Simulation summary

Q: What does r2SCAN meta-GGA give for Li3GaSiO5 in Pna21 (at a temperature of 300 K)?
A: The lattice thermal conductivity (a) is 11 W/(m K), the lattice thermal conductivity (b) is 8.3 W/(m K) and the lattice thermal conductivity (c) is 15 W/(m K).

Q: What does r²SCAN + SOC give for holes in Mg4Te3Se in P-4m2?
A: The Seebeck coefficient at 900 K (doping 1e+18 per cm³) is 719 μV/K, the Seebeck coefficient at 900 K (doping 1e+19 per cm³) is 521 μV/K, the Seebeck coefficient at 900 K (doping 1e+20 per cm³) is 328 μV/K and the Seebeck coefficient at 900 K (doping 1e+21 per cm³) is 155 μV/K.

Q: What does r²SCAN + SOC give for p-type carriers in AgBi(SO4)2 in R-3?
A: The highest power factor over relaxation time (300 K) is 12 ×10¹⁰ W/(m K² s), the highest power factor over relaxation time (600 K) is 12 ×10¹⁰ W/(m K² s) and the highest power factor over relaxation time (900 K) is 9.6 ×10¹⁰ W/(m K² s).

Task: estimate the r²SCAN+U result for MgVF6 in P-1.
Answer: vibrational free energy (50 K) 59 meV/atom, vibrational free energy (100 K) 57 meV/atom, vibrational free energy (200 K) 47 meV/atom, vibrational free energy (298 K) 28 meV/atom, vibrational free energy (600 K) -66 meV/atom and vibrational free energy (1000 K) -247 meV/atom

Task: estimate the r2SCAN meta-GGA result for CoGa3 in P42/mnm (at 300 K).
Answer: median free path (heat carriers) 6.0 nm, median speed (heat carriers) 2.0 km/s and median lifetime (heat carriers) 3.6 ps

Task: estimate the HSE06 + SOC result for conduction electrons in CaMgZnF6 in P-31c.
Answer: Seebeck coefficient at 300 K (doping 1e+18 per cm³) -417 μV/K, Seebeck coefficient at 300 K (doping 1e+19 per cm³) -224 μV/K and Seebeck coefficient at 300 K (doping 1e+20 per cm³) -72 μV/K

Task: estimate the r2SCAN meta-GGA result for NaBaP3O6N3H3 in C2/m.
Answer: strongest infrared line 1209 cm-1, strongest infrared line's intensity 1648 km/mol, total infrared intensity 10310 km/mol and highest polar longitudinal frequency 3453 cm-1

Q: What does r²SCAN+rVV10 give for Cd3AsI2Br in Pm?
A: The mean phonon frequency (Cd) is 92 cm-1, the mean phonon frequency (As) is 174 cm-1, the mean phonon frequency (I) is 73 cm-1 and the mean phonon frequency (Br) is 91 cm-1.

Task: estimate the r2SCAN meta-GGA result for CuSc5S8 in F-43m.
Answer: rms displacement along one axis at 298 K (Cu) 0.118 Å, rms displacement along one axis at 298 K (Sc) 0.094 Å and rms displacement along one axis at 298 K (S) 0.093 Å

Q: What does r2SCAN meta-GGA give for BiCu2F6 in C2/m?
A: The net moment is 0.1 μB per atom.

Q: What does r2SCAN meta-GGA give for Y3CuSnS7 in P63 (at a temperature of 600 K)?
A: The lattice thermal conductivity is 0.73 W/(m K), the isotopically pure lattice thermal conductivity is 0.73 W/(m K), the lattice thermal conductivity in 100 nm grains is 0.66 W/(m K), the lattice thermal diffusivity is 0.39 mm²/s, the isochoric heat capacity is 1.89 MJ/(m³ K) and the heat capacity weighted anharmonic linewidth percent of frequency is 5.2.

Q: What does r2SCAN meta-GGA give for Ca2V2O7(O2) in C2/c (remark: without LO-TO splitting)?
A: The top optical phonon is 1603 cm⁻¹.

Q: What does HSE06 + SOC give for ordered Hg0.5Zn0.5Te in Pmn21?
A: The undoped carriers of each sign (600 K) is 7e+15 per cm³ and the undoped carriers of each sign (900 K) is 1.4e+17 per cm³.

Q: What does r²SCAN+rVV10 give for Rb3FeS3 in Cmce (at a temperature of 300 K)?
A: The median free path (heat carriers) is 10 nm, the median speed (heat carriers) is 1.7 km/s and the median lifetime (heat carriers) is 4.8 ps.

Task: estimate the r2SCAN meta-GGA result for BeAlSiO4(OH) in P21/c.
Answer: energy above hull 0.0 meV/atom, cohesive energy 5.97 eV/atom and density 3.09 g/cm³
As measured, BeAlSiO4(OH) (P21/c) has a density of 3.1 g/cm³ (euclase, specific gravity).

Q: What does r²SCAN+rVV10 give for lanthanum diselenide (LaSe2) in P21/c?
A: The volume is 26 Å³ per atom.

Task: estimate the HSE06 + SOC result for conduction electrons in TiSn3O8 in Immm.
Answer: Seebeck coefficient at 600 K (doping 1e+18 per cm³) -637 μV/K, Seebeck coefficient at 600 K (doping 1e+19 per cm³) -440 μV/K, Seebeck coefficient at 600 K (doping 1e+20 per cm³) -250 μV/K and Seebeck coefficient at 600 K (doping 1e+21 per cm³) -99 μV/K

Q: What does r2SCAN meta-GGA give for rhombohedral perovskite lanthanum aluminum oxide?
A: The electronic permittivity is 4.40, the ionic permittivity is 22.5, the refractive index is 2.10, the birefringence is 0.012, the reflectance below the gap is 0.126 and the electronic polarisability is 6.91 Å³ per formula unit.
Experiment gives LaAlO3 (R-3c) an electronic permittivity of 4.51 (perovskite, single crystal, FTIR reflectivity with factorized TO-LO fit) and a refractive index of 2 (at 1240 nm, spectroscopic ellipsometry).

Q: What does r2SCAN meta-GGA give for BaMg2InGa in I4mm?
A: The resistivity at 300 K (a) is 22 μΩ cm and the resistivity at 300 K (c) is 14 μΩ cm.

Q: What does r²SCAN+rVV10 give for RbPSeS2 in Immm (at a temperature of 300 K)?
A: The lattice thermal conductivity (a) is 1.1 W/(m K), the lattice thermal conductivity (b) is 0.40 W/(m K) and the lattice thermal conductivity (c) is 0.61 W/(m K).

Task: estimate the r2SCAN meta-GGA result for NaBaP3O9 in P212121.
Answer: highest phonon frequency 1324 cm-1, highest longitudinal phonon frequency at gamma 1324 cm-1, mean phonon frequency 488 cm-1, Debye temperature of the mean phonon frequency 937 K, widest phonon gap 99 cm-1 and zero point energy 90.8 meV/atom

Q: What does r2SCAN meta-GGA give for Sr3(BO3)As in P63/mmc?
A: The calculated least direct gap is 2.70 eV.

Task: estimate the r2SCAN meta-GGA result for ordered GaAs0.875P0.125 in F-43m (at a temperature of 600 K).
Answer: median free path (heat carriers) 150 nm, median speed (heat carriers) 2.6 km/s and median lifetime (heat carriers) 56 ps

Task: estimate the r²SCAN + SOC result for p-type carriers in Ag4Bi3InS8 in R-3m (remark: The undoped crystal's own electrons and holes change the coefficient by 10 μV/K or more up to 10²⁰ per cm³ at 300 K, up to 10²¹ at 600 K and up to 10²¹ at 900 K, and the second set's often at heavier doping and lower temperature too. Those values hang on the overlap, and on giving electrons and holes the same relaxation time. r2SCAN can close a real gap. HSE06 gives these bands a gap of 0.06 eV).
Answer: highest power factor over relaxation time (300 K) 27 ×10¹⁰ W/(m K² s), highest power factor over relaxation time (600 K) 60 ×10¹⁰ W/(m K² s) and highest power factor over relaxation time (900 K) 89 ×10¹⁰ W/(m K² s)